First-principles data

Calculations on SrScIO6 (P312) with diffusion Monte Carlo on cohesion (with LDA's fixed nodes, against r2SCAN) yield a diffusion Monte Carlo correction to the cohesive energy of -0.16 eV per atom.
Calculations on monoclinic YRhTiO$_{5}$ (P2$_{1}$/c) with r2SCAN+rVV10 yield a mean atomic volume of 10.9 Å³ per atom.
Calculations on orthorhombic Na$_{2}$V$_{2}$(PO$_{4}$)(SO$_{4}$)F$_{3}$ (F222) with r2SCAN+U yield a mean atomic volume of 12.8 Å³ per atom.
Calculations on cubic Rb$_{3}$Ag$_{4}$F$_{12}$ (Im$\bar{3}$m) with DFT (r2SCAN) yield a magnetic moment per atom of 0.00 μB/atom.
In the lab, AgNbO3 (phase not stated) shows a band gap of 2.86 eV. Calculations on tetragonal AgNbO$_{3}$ (I4$_{1}$) with G0W0 with spin-orbit coupling yield a theoretical bandgap energy of 3.42 eV.
Calculations on monoclinic Mn$_{2}$VO$_{5}$(021) surface (C2/c) with DFT (r2SCAN) (remark: may be polar) yield a specific surface energy of 0.81 J m⁻².
With DFT (r2SCAN), we obtain for tetragonal Ru$_{4}$AlSi$_{3}$ (I4/mmm) a K$_{0}$ of 269 GPa.
With r2SCAN+rVV10, we obtain for orthorhombic Y$_{2}$MoO$_{6}$ (Ccce) an E$_{f}$ of -3.24 eV per atom.
With r2SCAN+rVV10, we obtain for KCu2Cl4F (P-1) a magnetic moment per atom of 0.00 μB/atom.
Calculations on Cr3W2O10 (P42nm) with r2SCAN+U yield a maximal altermagnetic spin-splitting energy of 0.34 eV, a mean altermagnetic spin-splitting energy ⟨ΔE⟩ of 0.071 eV and an energy of the lowest non-altermagnetic order relative to the lowest altermagnetic order of 4.3 meV per magnetic atom.
With r2SCAN+U, we obtain for orthorhombic Li$_{2}$V(PO$_{4}$)F$_{2}$ (Pnma) a K$_{0}$ of 68 GPa.
Calculations on rhombohedral TiMo$_{6}$Mn(01$\bar{1}$2) surface (R$\bar{3}$m) with DFT (PBEsol) yield a specific surface energy of 3.21 J m⁻².
Calculations on orthorhombic LiTl$_{2}$CuSiTe$_{4}$ (C222) with HSE06 with spin-orbit coupling yield a theoretical bandgap energy of 0.44 eV.
Calculations on triclinic LuSc$_{3}$O$_{6}$ (P1) with DFT (r2SCAN) yield a theoretical E$_{g}$^dir of 4.46 eV.
Calculations on CaSn2 (R-3m) with r2SCAN+rVV10, harmonic yield a lowest zone-center optical phonon frequency from r2SCAN (imaginary modes shown as negative) of 133 cm⁻¹, a frequency of the top phonon branch at Γ at the r2SCAN level, ignoring LO-TO splitting of 192 cm⁻¹, a r2SCAN frequency of the softest cell-doubling mode (imaginary shown as negative) of 42 cm⁻¹, a softest unstable phonon frequency calculated with the r2SCAN functional (negative, or 0 if there is none) of 0 cm⁻¹, a max. phonon freq. (r2SCAN) of 212 cm⁻¹ and an avg. phonon freq. (DFT, r2SCAN) of 124 cm⁻¹.
With DFT (r2SCAN), we obtain for tetragonal NiRh$_{3}$Al$_{4}$ (I4/mmm) a K$_{0}$ of 204 GPa.
With r2SCAN+U, we obtain for orthorhombic CuAuVO$_{5}$ (Cmme) a mean atomic volume of 14.0 Å³ per atom.
Calculations on Ca3Sc2O6 (R-3c) with hybrid DFT (HSE06) yield a theoretical E$_{g}$^dir of 5.18 eV, a mass density of 3.61 g/cm3 and an energy relative to competing phases of 118 meV atom⁻¹.
Calculations on YFeInO4 (Cm) with r2SCAN+U yield a mass density of 5.57 g/cm3 and an energy relative to competing phases of 71 meV atom⁻¹.
With r2SCAN+rVV10, we obtain for MoSbO5 (P-1) a magnetic moment per atom of 0.00 μB/atom.
In the lab, Sr2MoO4 (I4/mmm) shows a band gap of 0 eV (a metal, no gap). With r2SCAN+DMFT on the frontier bands at 600 K with U = 3.1 eV and J = 0.29 eV, paramagnetic, we obtain for Sr2MoO4 (Cmce) (u: 3.1, j: 0.29, bands: r2scan, kelvin: 600) an E$_{g}$ from paramagnetic frontier-band DMFT of 0.0 eV and a long-lived local moment along one axis from paramagnetic DMFT on the frontier bands of 1.7 μ_B.
Calculations on trigonal Mg$_{5}$CrAs$_{4}$ (P$\bar{3}$m1) with r2SCAN+rVV10 yield a mean atomic volume of 20.2 Å³ per atom.
As measured, Li2HfTeO6 (R3) has a band gap of 3.98 eV (powder). With hybrid DFT (HSE06), we obtain for Li2HfTeO6 (R3) a theoretical E$_{g}$^dir of 5.23 eV and a bandgap calculated with spin–orbit coupling (SOC) of 5.06 eV.
Calculations on rhombohedral TiSi$_{2}$N$_{4}$ (R$\bar{3}$m) with DFT (r2SCAN) yield an E$_{f}$ of -1.30 eV per atom.
With DFT (r2SCAN), we obtain for tetragonal MnZnAl$_{2}$ (I4/mmm) a magnetic moment per atom of 0.00 μB/atom.
Calculations on PtTiSF6 (C2221) with r2SCAN+U+rVV10 yield a mass density of 5.31 g/cm3 and an energy relative to competing phases of 19 meV atom⁻¹.
Calculations on Au2SbI (C2/m) with r2SCAN+rVV10 yield a mass density of 9.68 g/cm3, an energy relative to competing phases of 51 meV atom⁻¹, an atomisation energy per atom of 3.05 eV per atom and a density of states at the Fermi level of 0.20 per eV per atom.
Calculations on orthorhombic LiCr$_{4}$GaC$_{2}$ (Pmma) with DFT (r2SCAN) yield a magnetic moment per atom of 0.00 μB/atom.
Calculations on monoclinic YMnTe$_{3}$ (C2/m) with r2SCAN+rVV10 (remark: the magnetic order is undecided) yield a maximum atomic magnetic moment μ$_{max}$ of 4.24 μ_B, a J$_{s}$ of 0.00 T, a spin polarization ratio at the Fermi energy (absolute value) of 0.00 % and a ferromagnetic stabilization energy relative to the lowest competing magnetic order of -10 meV per magnetic atom.
With DFT (r2SCAN), we obtain for tetragonal CsN$_{3}$ (I4/mcm) an elastic shear modulus of 6 GPa and a tensile modulus of 17 GPa.
Calculations on orthorhombic Y$_{2}$SbTe$_{2}$(100) surface (Ibam) with DFT (r2SCAN) yield a specific surface energy of 0.54 J m⁻².
Calculations on monoclinic Na$_{2}$V$_{3}$O$_{7}$ (C2/m) with DFT (r2SCAN) yield a theoretical bandgap energy of 0.61 eV.